We ran r2SCAN meta-GGA on tetragonal YPd4AuAl2 (I4/mmm) and found that its enthalpy of formation is -0.9 eV atom⁻¹.
We ran r2SCAN meta-GGA on stannite Cu2CdGeSe4 and found that its volume per atom is 23 A^3/atom.
When orthorhombic Rb4RaAs2 (I2_12_12_1) is calculated with r²SCAN+rVV10, the volume per atom is 40 A^3/atom.
When maricite-type NaMnPO4 is calculated with r2SCAN meta-GGA, the largest atomic magnetic moment is 4.18 μ_B, the spontaneous magnetization is 0.00 T and the energy advantage of parallel spin alignment over the best alternative arrangement is -19 meV per magnetic atom.
When tetragonal Li4TiS4 (I-42m) is calculated with r2SCAN meta-GGA, the net magnetization is 0.0 μB/atom.
We ran r2SCAN meta-GGA on orthorhombic Ba5PdSn2 (Fmmm) and found that its volume per atom is 41 A^3/atom.
We ran r²SCAN+rVV10 on monoclinic Cr2O3Cl3 (Cc) and found that its theoretical density is 2.80 g/cm³, its energy relative to the most stable decomposition products is 52 meV atom⁻¹ and its cohesive energy Ec is 4.15 eV atom⁻¹.
We ran DFT (PBE) on monoclinic PbAl2O4 (Cm) and found that its net magnetization is 0.0 μB/atom.
We ran the Hubbard-I limit (on PBEsol, with multiplets scaled to measurement) on EuSbO4 (P2/c) and found that its energy to transfer an electron from the filled bands into the 4f shell is 3.4 eV and its mean lanthanide oxidation state in the Hubbard-I limit is 3.
When rhombohedral Sr2NI (R-3m) (treated as non-magnetic) is calculated with r²SCAN+rVV10, the enthalpy of formation is -1.4 eV atom⁻¹.
We ran r²SCAN+rVV10 on wilkmanite (Ni3Se4) (C2/m) and found that its enthalpy of formation is -0.3 eV atom⁻¹.
When infinite-layer SrFeO2 (P4/mmm) is calculated with r²SCAN linear response, Monte Carlo, the antiferromagnetic ordering temperature T_N from linear-response exchange parameters is 427 K. In the lab, it shows a Néel temperature of 473 K (by neutron diffraction and Mössbauer spectroscopy, on a powder).
When orthorhombic Sr2Fe3O6Br (Fmm2) is calculated with r2SCAN meta-GGA, the enthalpy of formation is -2.2 eV atom⁻¹.
When cubic CeMgNi4 (F-43m) is calculated with r2SCAN meta-GGA, the enthalpy of formation is -0.3 eV atom⁻¹.
We ran r2SCAN meta-GGA on KV2O5 (Cc) and found that its enthalpy of formation is -2.6 eV atom⁻¹.
We ran r²SCAN+U on Mn2CrWO6 (P1) and found that its enthalpy of formation is -2.1 eV atom⁻¹.